Simulation summary

Task: estimate the DFT (PBEsol) result for Cd2GeSiO6 (space group R3, #146) (remark: doubtful).
Answer: hole conductivity effective mass (directional harmonic mean) 2.201 mₑ

Q: What does SevenNet-l3i5+D3(BJ) (machine-learned potential) give for nitrogen substituting for oxygen (NO) in antiperovskite Ca3PbO (1 in 7)?
A: The substitution energy E_sub is 3.49 eV.

Q: What does DFT (r2SCAN) give for Cd substituting for Bi in a sheet of GeBi2Te4 (under +1% of biaxial strain in its plane, 1 in 8) (remark: doubtful)?
A: The net spin magnetic moment per cell is 1 μ_B.

In experiments on MgZn2O3 (alloy, P63mc), the band gap is 3.99 eV (film, optical transmission).
Task: estimate the PBE+D3(BJ) result for a neutral zinc vacancy (VZn) (site 1 of 4) in MgZn2O3 (space group P1, #1) (24-atom cell).
Answer: computed largest gap near EF 1.687 eV and computed energy gap between occupied and unoccupied states 0.000 eV